Calculated properties

1. Al2 In1 Sb3 (space group Pm), neutral vacancy on the In sublattice (site 1 of 2), supercell size: 24 atoms: DFT-HSE06 calculated widest gap near the Fermi level 0.965 eV, calculated gap between filled and empty levels 0.000 eV
2. As1 In2 P1 (space group Cm), Mg-on-In substitution (site 1 of 8), substituted fraction x = 1/16: BLYP calculated widest gap near the Fermi level 0.201 eV, calculated gap between filled and empty levels 0.000 eV
3. Ge1 Si2 Sn2 (space group P1), Sb-on-Sn substitution (site 2 of 4), substituted fraction x = 1/12: DFT-HSE06 calculated widest gap near the Fermi level 0.632 eV, calculated gap between filled and empty levels 0.000 eV
4. Cd1 Hg2 S3 (space group Cm), neutral Hg-on-Cd antisite defect, supercell size: 30 atoms: HISS+SOC calculated widest gap near the Fermi level 1.295 eV, calculated gap between filled and empty levels 1.295 eV
5. Ca2 I1 K1 O6 (space group R3), Cs-on-K substitution, substituted fraction x = 1/4: DFT-HSE06 calculated widest gap near the Fermi level 4.486 eV, calculated gap between filled and empty levels 4.486 eV
6. S1 Se1 Sn1 Zn1, Ga-on-Zn substitution in a sheet, substituted fraction x = 1/9: DFT-HSE06 (remark: doubtful: the run may have ended in a false, metastable or unconverged electronic or spin state) calculated widest gap near the Fermi level 1.645 eV, largest spin moment on one atom 0.089 μB
7. Na2NbVS4 (space group P-6m2), neutral S vacancy (3-fold site), 32-atom cell: DFT-HSE06 (remark: doubtful: a label or description may not fit the structure that was computed) calculated widest gap near the Fermi level 0.435 eV, calculated gap between filled and empty levels 0.435 eV, net spin moment of the cell 4 μB, largest spin moment on one atom 2.183 μB
8. Ce1 Cs1 Cu1 S3 (space group Cmcm), Th-on-Ce substitution, substituted fraction x = 1/6: HISS calculated widest gap near the Fermi level 2.307 eV, calculated gap between filled and empty levels 2.307 eV
9. Ag2 Ba1 F8 (space group I422), Zn-on-Ag substitution, substituted fraction x = 1/6: LDA+U (remark: doubtful) calculated widest gap near the Fermi level 1.457 eV
10. Cd2 Hg1 S4 Zn1 (space group I-4), neutral vacancy on the Hg sublattice, supercell size: 32 atoms: HISS (remark: doubtful: the moment doesn't fit the electron count, so bands are partly filled on this k-mesh) calculated widest gap near the Fermi level 1.725 eV, calculated gap between filled and empty levels 0.000 eV, net spin moment of the cell 1.75 μB, largest spin moment on one atom 0.318 μB
11. Al1 Bi1 O3 (space group P4mm), Sb-on-Bi substitution, substituted fraction x = 1/8: r2SCAN+rVV10 calculated widest gap near the Fermi level 2.057 eV, calculated gap between filled and empty levels 2.057 eV
12. Ca1 I1 P1 Sr1 (space group R3m): GLLB-SC calculated widest gap near the Fermi level 3.457 eV, calculated gap between filled and empty levels 3.457 eV
13. Pb5 S5 Se1 Sn1 (space group P3m1), Bi-on-Sn substitution, substituted fraction x = 1/4: DFT-HSE06 calculated widest gap near the Fermi level 0.553 eV, calculated gap between filled and empty levels 0.000 eV
14. Br1 Po1 Sb1 (space group P3m1), Sc-on-Po substitution, substituted fraction x = 1/9: HSE12 (remark: doubtful) calculated widest gap near the Fermi level 0.603 eV, calculated gap between filled and empty levels 0.603 eV
15. As1 Sb1 Sr3 (space group Pmmn), S-on-As substitution, substituted fraction x = 1/6: DFT-HSE06 (remark: doubtful: a hybrid seldom loses a moment, so this one has probably kept a false state from its start) calculated widest gap near the Fermi level 1.293 eV, calculated gap between filled and empty levels 0.000 eV, net spin moment of the cell 0.000 μB, largest spin moment on one atom 0.000 μB
16. Cr1 O8 Rb1 S2 (space group P-3), vanadium-on-S substitution, substituted fraction x = 1/6: DFT-PBEsol calculated widest gap near the Fermi level 1.637 eV, calculated gap between filled and empty levels 0.000 eV
17. Cd3 S2 Se4 Zn3 (space group Pm): AM05 calculated widest gap near the Fermi level 0.728 eV, calculated gap between filled and empty levels 0.728 eV
18. Al2 Ga3 N6 Sc1 (space group P-4m2): GW (G0W0 from r2SCAN) calculated widest gap near the Fermi level 3.791 eV, calculated gap between filled and empty levels 3.791 eV
19. Al4 C1 N2 O1 (space group I-42m): DD-RSH-CAM calculated widest gap near the Fermi level 3.795 eV, calculated gap between filled and empty levels 3.795 eV
20. Cu3 P1 S2 Se2 (space group Pmn21): DFT-HSE06 calculated widest gap near the Fermi level 1.613 eV, calculated gap between filled and empty levels 1.613 eV
21. Al2 As3 Ga2 P1 (space group Cm): revM11 calculated widest gap near the Fermi level 6.341 eV, calculated gap between filled and empty levels 6.341 eV
22. 2H-stannic sulfide (space group P-3m1), Ta-on-Sn substitution, substituted fraction x = 1/9: r2SCAN50 (remark: doubtful) calculated widest gap near the Fermi level 1.981 eV, net spin moment of the cell 1 μB [experiment: undoped SnS2 (2H polytype, hexagonal layered, P-3m1): band gap = 2.25 eV (single crystal, 300 K, FTIR optical absorption)]
23. Al1 B4 N5 (space group I-4): DFT-HSE06 calculated widest gap near the Fermi level 5.303 eV, calculated gap between filled and empty levels 5.303 eV
24. cubic perovskite MgTlF3, neutral Tl self-interstitial, supercell size: 40 atoms: DFT-HSE06 calculated widest gap near the Fermi level 0.688 eV, calculated gap between filled and empty levels 0.000 eV
25. zincblende indium monoarsenide, P-on-As substitution, substituted fraction x = 1/16: DFT-HSE06 calculated widest gap near the Fermi level 0.566 eV, calculated gap between filled and empty levels 0.566 eV [experiment: undoped InAs (zincblende, F-43m): band gap = 0.35 eV (300 K)]
26. CaAl2S4 (calcium thioaluminate) (space group I422), Ba-on-Ca substitution, substituted fraction x = 1/4: optPBE-vdW calculated widest gap near the Fermi level 3.570 eV, calculated gap between filled and empty levels 3.570 eV [experiment: undoped CaAl2S4 (Fddd): band gap = 4.63 eV (single crystal, 300 K, optical energy gap)]
27. Ag1 Cs1 S3 Te1 (space group P21/c), Cd-on-Ag substitution, substituted fraction x = 1/4: DD-RSH-CAM (remark: doubtful) calculated widest gap near the Fermi level 1.917 eV, net spin moment of the cell 1 μB [experiment: undoped Ag1 Cs1 S3 Te1 (β-KAgTeS3 type): band gap = 2.4 eV]
28. Ba1 F5 I1 Sn2 (space group Pmma): GAM calculated widest gap near the Fermi level 2.458 eV, calculated gap between filled and empty levels 2.458 eV
29. In4GaAlN6 (space group P3), neutral N interstitial, 36-atom cell: DFT-HSE06 (remark: doubtful) calculated widest gap near the Fermi level 0.588 eV
30. wurtzite-stannite CZGeS (space group Pmn21), Fe-on-Cu substitution, substituted fraction x = 1/8: HISS calculated widest gap near the Fermi level 1.664 eV, calculated gap between filled and empty levels 1.664 eV, net spin moment of the cell 3 μB, largest spin moment on one atom 2.720 μB [experiment: undoped Cu2ZnGeS4 (orthorhombic, Pmn21): band gap = 2.2 eV]
31. MgZn3S2Te2 (space group Pm), As substituting for Te (next to 2 Mg and 2 Zn), 25% As: DFT (LDA) calculated widest gap near the Fermi level 0.350 eV, calculated gap between filled and empty levels 0.000 eV
32. Ge2 Hf1 O8 Sn1 (space group C2/m), neutral vacancy on the O sublattice (next to 1 Ge, 1 Hf and 1 Sn), supercell size: 36 atoms: DD-RSH-CAM calculated widest gap near the Fermi level 3.865 eV, calculated gap between filled and empty levels 3.865 eV